Computed values

r2SCAN+rVV10 gives monoclinic Cu1 In5 S8 in C2 a cell volume per atom of 24.3 Å3/atom. r2SCAN+rVV10 gives rhombohedral ordered CaTe<sub>0.75</sub>S<sub>0.25</sub> in R3m a cell volume per atom of 40.0 Å3/atom. r2SCAN gives monoclinic Cu2 La3 in C2/m a cell volume per atom of 27.7 Å3/atom. HSEsol gives tetragonal Ag1 Al3 As2 Te2 in P-4m2 a cell volume per atom of 26.0 Å3/atom. r2SCAN predicts that hexagonal Ca1 Cu3 Ni2 in P6/mmm has a cell volume per atom of 14.0 Å3/atom. r2SCAN+rVV10 predicts that monoclinic Cu<sub>2</sub>SiS<sub>3</sub> in Cc has a cell volume per atom of 17.2 Å3/atom. r2SCAN+rVV10 predicts that monoclinic Ir1 Sb1 Se4 in C2/m has a cell volume per atom of 23.9 Å3/atom. HSE06 predicts that hexagonal Ga1 O3 Tm1 in P6<sub>3</sub>cm has a cell volume per atom of 11.8 Å3/atom. r2SCAN+rVV10 gives half-Heusler TiPtGe in F-43m a cell volume per atom of 17.4 Å3/atom. r2SCAN predicts that monoclinic Cr5 Se8 in C2/m has a cell volume per atom of 22.9 Å3/atom. r2SCAN+rVV10 gives monoclinic As1 Au1 Ge1 in C2 a cell volume per atom of 21.3 Å3/atom. r2SCAN+rVV10 gives tetragonal Bi1 La4 Pt2 in I-42d a cell volume per atom of 29.9 Å3/atom. In the lab, IrGa (Pm-3m) shows a volume of 13.55 Å³/atom (diffraction). r2SCAN gives CsCl-type IrGa in Pm-3m a cell volume per atom of 13.9 Å3/atom. r2SCAN+rVV10 predicts that tetragonal Ca1 Hg1 P4 Sn2 in I-4 has a cell volume per atom of 26.9 Å3/atom. r2SCAN predicts that CaSe in F-43m has a cell volume per atom of 35.3 Å3/atom. Experiment gives Al5 Na1 O12 Ti2 (Pbam) a volume of 10.28 Å³/atom (diffraction). r2SCANh predicts that orthorhombic Al5 Na1 O12 Ti2 in Pbam has a cell volume per atom of 10.1 Å3/atom.